First-principles data

Formula  Symmetry  System  Theory  Remark  Result  experiment
AgIn  P4/mmm  started as P4/mmm  PET-OMat-S (machine-learned potential)  -  atomic volume 21.0 Å³ per atom  -
W2TaN3  P-6m2  -  r2SCAN  -  ρ_calc 15.66 g cm⁻³; mean nearest-neighbour distance 2.202 Å; lattice parameter a 2.892 Å; cell parameter along the c axis 8.645 Å; avg. NN distance at the Ta site (6 neighbors) 2.216 Å  -
SnPtS2Se2  P2/m, #10  -  PBE+D3(BJ)  -  K_0 43 GPa  -
NaAgCl2  P4/mmm, #123  -  BLYP  -  atomic volume 24.0 Å³ per atom  -
HfRuV2S8  P2/m, #10  -  LDA  -  atomic volume 16.5 Å³ per atom  -
sodium lanthanum oxide  R-3m, #166  -  PET-OMat-S (machine-learned potential)  -  atomic volume 16.5 Å³ per atom  -
β-cobalt  -  -  r2SCAN  -  elastic stiffness coefficient c12 177.0 GPa; elastic stiffness coefficient c44 169.0 GPa; largest local spin magnetic moment μ_spin 1.880 μ_B; Poisson's ratio (Hill) 0.283; speed of sound (longitudinal, polycrystalline) 6.307 km s⁻¹; transverse sound velocity v_t of the polycrystalline aggregate 3.470 km s⁻¹  C12 160 GPa (298 K), C44 92 GPa (298 K), Poisson's ratio 0.337 (β (fcc), 298 K); Co (P63/mmc): longitudinal speed of sound 5.73 km/s (298 K), transverse speed of sound 3.04 km/s (polycrystal); Co (cubic close-packed (fcc), nanocrystalline, Fm-3m): ordered moment 1.8 μB (film, 21.6 nm, for Co, 300 K, SQUID magnetometry)
PbAl2ZrO6  R32, #155  -  MACE-MPA-0 (machine-learned potential)  without LO-TO splitting  highest phonon wavenumber at q = 0 (without LO–TO splitting) 739 cm⁻¹  -
Cd4HgS5  P3m1, #156  -0.8% uniaxial strain along [0001]  PBEsol  -  lattice parameter a 4.149 Å; cell parameter along the c axis 33.39 Å; ρ_calc 5.407 g cm⁻³; mean nearest-neighbour distance 2.527 Å; distance from mercury to the closest atom in its first coordination shell 2.539 Å; longest Hg bond length in the first coordination shell 2.547 Å  unstrained Cd4HgS5 (phase not stated): density 5.492 g/cm³ (orthorhombic, X-ray density from lattice parameters)
La-123  Pmmm, #47  -2% biaxial strain in the (001) plane  r2SCAN  doubtful  strain energy E_s 10.64 meV per atom  -
WMoTe4  -  two-dimensional (2D) nanosheet  PBEsol  -  lattice parameter a 3.421 Å; unit cell dimension b 6.263 Å; mean nearest-neighbour distance 2.726 Å; thickness t measured between outermost atomic centres 4.144 Å; distance from tellurium to the closest atom in its first coordination shell 2.687 Å; longest Te bond length in the first coordination shell 2.806 Å  -
zinc-blende AlAs  F-43m  at 2 GPa  PBE+D3(BJ)  -  atomic volume 22.2 Å³ per atom  AlAs (F-43m) at ambient pressure: volume 22.67 Å³/atom (diffraction)
SnGeSe2  Pmc21, #26  on the lattice of SnGeS2  rev-vdW-DF2  -  mean nearest-neighbour distance 2.598 Å; avg. NN distance at the Se site (3 neighbors) 2.674 Å  -
GaAl2B2N5  R3m, #160  -  r2SCAN  -  harmonic average of the effective mass of holes over crystal directions 0.677 m_e  -
YSc2N3  I4/mmm, #139  -  PBE  -  E_form -1.79 eV per atom  -
ZrTiN2O  Cc, #9  -3% biaxial strain in the (001) plane, other dimensions held  r2SCAN  -  harmonic average of the effective mass of holes over crystal directions 1.593 m_e  -
Sr2SnPbO6  Fm-3m, #225  -  r2SCAN+rVV10  doubtful: it includes the strain energy of another functional's geometry  E_form -2.22 eV per atom  -
Ca2TiGeN4  I-4  -2% uniaxial strain along [100]  PET-OMAD-S+D3(BJ) (machine-learned potential)  -  strain energy E_s -6.484 meV per atom; uniaxial tensile stress (negative in compression) -1.836 GPa  -
RuRhGa2  Fm-3m, #225  -  LDA  -  near-Fermi-level density of states (DOS, window half-width ≈ 0.2 eV) 0.273 states/eV per atom; Fermi-surface average of v_F 7.817 10⁵ m/s; Hill shear modulus 106.0 GPa; modulus of elasticity (Hill average) 275.5 GPa; elastic stiffness coefficient c11 369.2 GPa; elastic stiffness coefficient c12 160.0 GPa  -
Cd4Zn2S3Se3  P3m1, #156  -  PET-OMat-S (machine-learned potential)  -  K_0 51 GPa  -
KInSe2  I-42d, #122  +2% biaxial strain in the (001) plane  HSE06@PBE  -  computed band-gap energy 1.96 eV  KInSe2 (C2/c): optical gap 2.71 eV (at an unstated temperature, from a Tauc plot of absorption, on a film)
cesium selenide  Pnma, #62  -  PET-OMAD-S (machine-learned potential)  -  total energy with respect to the P63/mmc structure -27.96 meV per atom  -
B3N2P  Cm, #8  -  GFN1-xTB (tight binding)  -  harmonic average of the effective mass of holes over crystal directions 0.619 m_e; Hill shear modulus 94.01 GPa; modulus of elasticity (Hill average) 239.0 GPa; Poisson's ratio (Hill) 0.271; speed of sound (longitudinal, polycrystalline) 10.67 km s⁻¹  -
Li5AsO  F-43m, #216  -  PBE0@PBE  -  computed band-gap energy 1.73 eV  -